When monoclinic titanium oxide Ti3O5 (space group Cc, monoclinic) is calculated with r2SCAN+U, the average volume per atom is 10.9 Å³ per atom. Experiment gives Ti3O5 (Cmcm) a volume of 10.77 Å³/atom (diffraction).
When TeO (space group P212121) is calculated with r2SCAN+rVV10, the formation energy is -0.61 eV/atom.
When orthorhombic PoTeSe (space group P212121, orthorhombic) is calculated with rev-vdW-DF2, the D_calc is 6.63 g/cm^3.
We ran PBEsol+DMFT at 600 K with a fixed double counting on monoclinic intermetallic YMgCo2 (space group P2/m, monoclinic) (double counting: fixed, bands: pbesol, kelvin: 600) and found that its magnetic-ion character at the poorer band edge in DMFT, set to 0 if gapless or if a wide band determines the gap is 0.00 %.
We ran PBEsol+DMFT at 600 K with a fixed double counting, paramagnetic on hexagonal niobium silicide Nb5Si3 (space group P63/mcm, hexagonal) and found that its DMFT gap in the paramagnetic phase is 0.0 eV, its effective mass enhancement from dynamical mean-field theory is 1.12, its Sommerfeld parameter γ per f.u. in dynamical mean-field theory (DMFT) is 11.1 mJ/(mol K²), its largest unscreened (instantaneous) local moment along one axis within DMFT is 1.74 Bohr magnetons and its largest long-lived local moment along one axis in paramagnetic DMFT is 0.12 Bohr magnetons. When Nb5Si3 (I4/mcm) is measured, the band gap is 0 eV (metallic, no gap).
When Y4InN5 (space group R-3m) is calculated with r2SCAN+rVV10, the D_calc is 6.35 g/cm^3, the decomposition energy ΔEd (compound minus competing phases) is 26 meV atom⁻¹ and the atomization energy per atom is 6.03 eV/atom.
We ran r2SCAN on cubic Cr3CoNiSiC (space group F-43m, cubic) and found that its D_calc is 6.91 g/cm^3, its decomposition energy ΔEd (compound minus competing phases) is 6 meV atom⁻¹, its atomization energy per atom is 4.79 eV/atom and its N(EF) is 0.38 per eV per atom.
We ran r2SCAN on Os2Si (space group Pbam) and found that its formation energy is -0.20 eV/atom.
We ran r2SCAN+U, by a search for non-collinear orders on Mg2TiO3 (space group P-3m1) and found that its net magnetic moment (non-collinear calculation) is 0.00 μB per formula unit.
We ran r2SCAN+DMFT at 600 K with a fixed double counting, paramagnetic on cubic intermetallic Fe3Zn (space group Fm-3m, cubic) (double counting: fixed, bands: r2scan, kelvin: 600) and found that its DMFT gap in the paramagnetic phase is 0.0 eV, its largest long-lived local moment along one axis in paramagnetic DMFT is 2.09 Bohr magnetons and its largest unscreened (instantaneous) local moment along one axis within DMFT is 2.47 Bohr magnetons.
We ran r2SCAN+U on monoclinic copper cobalt scandium oxide Cu2CoScO5 (space group Pc, monoclinic) and found that its max. atomic moment is 2.56 Bohr magnetons, its net magnetization is 0.00 T and its lowest energy among non-FM spin configurations, referenced to FM is -12 meV per magnetic atom.
We ran r2SCAN+DMFT at 600 K with a fixed double counting on hexagonal intermetallic CoNi3 (space group P63/mmc, hexagonal) (double counting: fixed, bands: r2scan, kelvin: 600) and found that its magnetic-ion character at the poorer band edge in DMFT, set to 0 if gapless or if a wide band determines the gap is 0.00 %.